Computed values

trigonal Sn$_{3}$SSe$_{2}$(10-10) [P-3m1, No. 164], 7.2 Å film | DFT-LDA | calculated band gap 0.58 eV
triclinic Sn$_{3}$Se$_{2}$S$_{4}$ [P-1, No. 2], atomically thin sheet, 1 layer | HSE06@PBE | calculated band gap 1.98 eV
rhombohedral potassium bismuth disulfide(11-20) [R-3m, No. 166], 6.2 Å film | HSE06@PBE | calculated band gap 1.37 eV [experiment: KBiS2 (R-3m): optical gap = 1.55 eV (at room temperature, by diffuse reflectance, on a powder)]
trigonal In$_{2}$SeS [P-3m1, No. 164], atomically thin sheet, 1 layer | PBEsol+D3(BJ) | calculated band gap 1.68 eV
RbAlHf2O6 [P4/mmm] | HSE06@PBE | calculated band gap 3.98 eV
trigonal NbGaC$_{2}$ [P-3m1, No. 164] | DFT (PBEsol) | calculated band gap 0.00 eV
hexagonal TaNbVN$_{3}$ [P-6, No. 174] | DFT (PBE) | calculated band gap 0.00 eV
monoclinic Hg$_{2}$As$_{3}$I(001) [C2/c, No. 15], 12.5 Å film | HSE06 hybrid DFT | calculated band gap 0.00 eV
trirutile-type magnesium ditantalate(001), 18.4 Å film | DFT (PBE) | calculated band gap 2.70 eV [experiment: bulk MgTa2O6 (P42/mnm): band gap = 4.28 eV (absorption edge in optical transmission)]
rhombohedral In$_{4}$AlP$_{3}$Sb$_{2}$(11-20) [R3m, No. 160], 8.6 Å film | PBE0 | calculated band gap 2.27 eV
trigonal CrMn$_{3}$Te$_{4}$(10-10) [P-3m1, No. 164], 10.7 Å film | DFT (PBE) (remark: not the ground state) | calculated band gap 0.00 eV
GaAl4As5 [Cm], (010) surface, 8.0 Å film | HSE06@PBE | calculated band gap 1.85 eV
monoclinic HfTiSe$_{4}$ [C2/m, No. 12] | DFT-LDA | calculated band gap 0.00 eV
WAlN2 [P3m1], (11-20) surface, 7.5 Å film | DFT (PBE) | calculated band gap 0.00 eV
tetragonal Cd$_{2}$TeSe [P-4m2, No. 115] | PBE0@PBE | calculated band gap 1.83 eV
AlGa [P4/mmm] | revPBE | calculated band gap 0.00 eV
cubic copper(311) [Fm-3m, No. 225], 14.0 Å film | DFT (PBE) | calculated band gap 0.00 eV [experiment: bulk Cu (Fm-3m): band gap = 0 eV (a metal, no gap)]
rhombohedral HfZrN$_{2}$I$_{2}$ [R3m, No. 160] | HSEsol | calculated band gap 1.55 eV
rhombohedral CsLuS$_{2}$(11-20) [R-3m, No. 166], 5.9 Å film | HSE06@PBE | calculated band gap 2.83 eV
trigonal Si$_{3}$C$_{2}$Sn(11-20) [P3m1, No. 156], 7.0 Å film | r2SCAN meta-GGA | calculated band gap 0.00 eV
wurtzite beryllium monoxide(10-10) [P6$_{3}$mc, No. 186], 7.0 Å film | HSE06@PBE | calculated band gap 7.26 eV [experiment: bulk BeO (wurtzite, P63mc): band gap = 10.6 eV]
tetragonal TiTaRu$_{2}$(110) [P4/mmm, No. 123], 8.7 Å film | AM05 | calculated band gap 0.00 eV
KF [Fm-3m], (110) surface, 5.6 Å film | HSE06@PBE | calculated band gap 6.38 eV [experiment: bulk KF (rocksalt, Fm-3m): band gap = 10.7 eV]
InGaN2 [P3m1], (11-20) surface, 6.7 Å film | HSE06@PBE | calculated band gap 1.79 eV [experiment: In0.5Ga0.5N (alloy, wurtzite, P63mc): band gap = 1.75 eV (film, 295 K, optical absorption)]
PtS2 [P-3m1] | PW91 | calculated band gap 0.00 eV [experiment: band gap = 0.95 eV (layer-type structure)]
ZnCdAl4Se8 [C2] | HSE06@PBE | calculated band gap 3.05 eV
monoclinic Si$_{2}$Se$_{3}$S [C2, No. 5] | r2SCAN meta-GGA | calculated band gap 2.74 eV
monoclinic Sc$_{3}$In$_{2}$N$_{5}$(110) [C2/m, No. 12], 9.1 Å film | PBE0+D3(BJ) | calculated band gap 2.31 eV
trigonal rubidium hexafluorostannate(IV) [P-3m1, No. 164] | HSE06@PBE | calculated band gap 7.59 eV
monoclinic Hf$_{2}$ZrS$_{4}$Te$_{2}$ [C2/m, No. 12] | PBE+D3(BJ) (remark: doubtful: the gap is so narrow that the bands may be crossed or inverted) | calculated band gap 0.10 eV
PbSO3 [P21/m], (010) surface, 5.3 Å film | RPBE | calculated band gap 3.38 eV
rhombohedral zinc silicon nitride(11-20) [R3m, No. 160], 6.1 Å film | HSE06@PBE | calculated band gap 2.71 eV